Computed values

Task: estimate the GGA-PBEsol result for Br₃CsMg in P6₃/mmc, hexagonal.
Answer: crystallographic density Dx 4.128 g cm⁻³, mean distance to the closest neighbouring atom 2.884 Å, unit cell dimension a 7.551 Å, length of lattice vector c 6.466 Å and avg. distance from Mg to its 6 NNs 2.660 Å

Q: What does vdW-DF-C09 give for a neutral O vacancy (V_{O}) (site 5 of 5) in NbO₅Ta in Pm, monoclinic (28-atom cell) (remark: doubtful: the moment doesn't fit the electron count, so bands are partly filled on this k-mesh)?
A: The calculated max. energy gap near EF is 1.996 eV and the calculated E_gap (HOMO-LUMO) is 0.000 eV.

Task: estimate the HSE06@PBE result for a freestanding sheet of BrIIn₂ in Amm2, orthorhombic (1 layer) (remark: doubtful).
Answer: electron affinity 2.50 eV

Task: estimate the PET-OMat-S (machine-learned potential) result for a Sb atom occupying a Ge lattice site (Sb_{Ge}) (4-fold site) in Ge₂N₄Si in R3m, rhombohedral (1 in 8).
Answer: energy of substitution 2.25 eV

Q: What does r²SCAN give for a neutral Mo vacancy in MnMoO4 in P2/c (24-atom cell) (remark: not the ground state)?
A: The average displacement of first-nearest-neighbor atoms away from the defect site is 0.050 Å and the displacement d_max of the most displaced host atom is 0.304 Å.

Task: estimate the vdW-DF-C09 result for the (100) surface of ZrMoTe8 in P422 (19.4 Å film).
Answer: surface energy γ 0.34 J/m^2

Q: What does PBEsol+D3 give for a (112̄0)-oriented MgO₂Zn surface in P3m1, trigonal (6.6 Å film)?
A: The calculated minimum direct energy gap is 2.301 eV.
Experimentally, MgO2Zn (alloy, P63mc) has a band gap of 4.5 eV (film).

Task: estimate the PET-MAD-S 1.6+D3(BJ) (machine-learned potential) result for a (112̄0)-oriented CuPt-ordered GaInSb₂ surface (6.7 Å film).
Answer: surface energy γ 0.62 J/m^2